First-principles data

formula; space group; system; experiment; theory; remark; V/N [Å^3/atom]
cubic NaBaScWO6; F-43m; -; -; HSE06; -; 13.0
monoclinic ScMo5; C2/m; under biaxial strain of -0.75% in the (001) plane; -; PBEsol; -; 15.7
monoclinic MgCd2SeTe2; Cm; under 2 GPa pressure; -; PET-MAD-S 1.6 (machine-learned potential); -; 30.9
cubic LiNbOsPb; F-43m; -; -; r2SCAN; -; 16.5
cubic Co3Ni; Pm-3m; under 4.5 GPa pressure; -; MEAM (force field); -; 10.8
IrCoSi2; Pmn21; -; -; PBEsol; -; 12.7
cubic MgZrCuZn; F-43m; -; -; PBEsol; -; 16.3
monoclinic Cu3NCl2I; Pm; -; -; LDA; -; 18.8
orthorhombic ZnGa2SiN4; Pmm2; -; -; PBEsol; -; 10.9
rhombohedral AlBN2; R3m; under 15 GPa pressure; -; PET-MAD-S 1.6 (machine-learned potential); -; 7.7
monoclinic Ga6SbAs5; Cm; -; -; PET-MAD-S 1.6 (machine-learned potential); -; 24.0
hexagonal Sr2AuCuAs2; P-6m2; -; -; TM; -; 23.0
trigonal ZrSnS3Se; P3m1; -; -; LDA; -; 22.0
tetragonal Pd4Cu; I4/mmm; -; -; HSE06; -; 14.4
orthorhombic YRuAl2; Cmcm; -; -; HSE12s; -; 18.7
orthorhombic NbRu3RhAl3; Amm2; -; -; PBEsol; -; 13.8
orthorhombic ordered Sr0.5Ca1.5As; Immm; -; -; r2SCAN; -; 28.7
Ca2ScRuO6; Fm-3m; -; -; mBEEF; not the ground state; 12.4
monoclinic zinc metavanadate; C2; -; volume = 11.07 Å³/atom (diffraction); PBEsol; doubtful: this method may have relaxed the cell to another structure than the given one; 13.1
tetragonal ScGaAl2N4; P-42m; -; -; PBEsol; -; 11.6
trigonal RbLiSnCl6; P312; -; -; PBEsol; -; 29.5
monoclinic MgWS4; P2/c; -; -; PBEsol; -; 20.0
Fe4RuIrAl6; I4/mmm; -; -; r2SCAN; doubtful; 12.7
KNa2TlBr4; P2/m; -; -; r2SCAN; -; 31.3
orthorhombic Cs2MgBrClI2; Immm; -; -; r2SCAN+D4; -; 38.4
Cu3Zn; P63/mmc; -; -; SevenNet-l3i5 (machine-learned potential); -; 12.3
cubic Cs2CaGeCl6; Fm-3m; -; -; WC; -; 30.0
La2Mn2O3S2; I4/mmm; -; -; PET-OMat-S (machine-learned potential); -; 17.5
CsCl-type KH; Pm-3m; -2.4% biaxial strain in the (001) plane; unstrained KH (Fm-3m): volume = 23.15 Å³/atom (diffraction); LDA; -; 16.2
Z phase (TaCrN); -; -; -; PBEsol; -; 10.9
monoclinic SnTaNbO6; Cm; under biaxial strain of -1% in the (001) plane; -; Hartree-Fock; doubtful: it relaxed to a cell whose proportions differ from the given one's by over 8%; 16.6
CaZrN2; R-3m; at 4 GPa; -; SevenNet-0 (machine-learned potential); -; 13.2